Simulation summary

## Cu12Fe17RuO40 [P-1]
DFT (r2SCAN) results
shear modulus: 61 GPa
Young's modulus: 163 GPa

## aluminum ruthenium oxide AlRuO4 [I4_1md]
r²SCAN+U results
shear modulus: 118 GPa
Young's modulus: 303 GPa

## As1 Hg4 In1 Se4 [R3m]
r²SCAN+rVV10 results
shear modulus: 15 GPa
Young's modulus: 41 GPa

## sodium molybdenum selenide NaMo3Se3 [P6_3/m]
r²SCAN+rVV10 results
shear modulus: 24 GPa
Young's modulus: 62 GPa

## hafnium manganese silicide Hf2Mn3Si [P6_3/mmc]
DFT (r2SCAN) results
shear modulus: 104 GPa
Young's modulus: 238 GPa

## B8 H6 O15 [Pc]
r²SCAN+rVV10 results
shear modulus: 108 GPa
Young's modulus: 240 GPa

## iron palladium antimonide Fe2PdSb6 [Pnnm]
r²SCAN+rVV10 results
shear modulus: 64 GPa
Young's modulus: 156 GPa

## aluminum vanadium sulfide AlV3S6 [P-1]
DFT (r2SCAN) results
shear modulus: 48 GPa
Young's modulus: 120 GPa

## strontium nickel phosphide SrNi5P3 [Cmcm]
DFT (r2SCAN) results
shear modulus: 77 GPa
Young's modulus: 198 GPa

## Co-Ni compound Co4Ni5 [I4/mmm]
DFT (r2SCAN) results
shear modulus: 100 GPa
Young's modulus: 262 GPa

## sodium scandium telluride NaScTe2 [P-3m1]
DFT (r2SCAN) results
shear modulus: 22 GPa
Young's modulus: 55 GPa

## cinnabar-type HgSe
r²SCAN+rVV10 results
shear modulus: 14 GPa
Young's modulus: 36 GPa
experimental value: HgSe (F-43m): shear modulus 14.8 GPa (isotropic average of measured elastic constants)